ordered CdS0.8Se0.2 (I4/mmm, tetragonal) by LDA → average volume per atom 20 Å³/atom
GeSSe, nanosheet, under an in-plane biaxial strain of +4% by PBE+D3(BJ)-ATM+SOC (remark: doubtful) → electron affinity 6.1 eV
trigonal Te by PBEsol+D3(BJ) → average volume per atom 30 Å³/atom [measured: volume 34.00 Å³/atom (diffraction)]
rock-salt SnTe (Fm-3m), +2.25% biaxial strain in the (0001) plane by PBE → average volume per atom 34 Å³/atom [measured: unstrained SnTe (Fm-3m): volume 31.45 Å³/atom (diffraction)]
NbWTi2O8 (Immm) by PBE (remark: doubtful: it includes the strain energy of another functional's geometry) → E_form -2.6 eV/atom
Sn2NCl (P-4m2, tetragonal) by PET-OMat-S (machine-learned potential) (remark: without LO-TO splitting) → highest optical phonon frequency at Γ 401 cm⁻¹
VTaN2 (P-6m2, hexagonal), (0001) biaxial strain, ε = +1% by PBEsol (remark: without LO-TO splitting) → highest optical phonon frequency at Γ 641 cm⁻¹
ordered In0.75Ga0.25Se0.75S0.25, nanosheet, under an in-plane biaxial strain of -2.4% by r2SCAN (remark: doubtful) → ionization potential (IP) 6.0 eV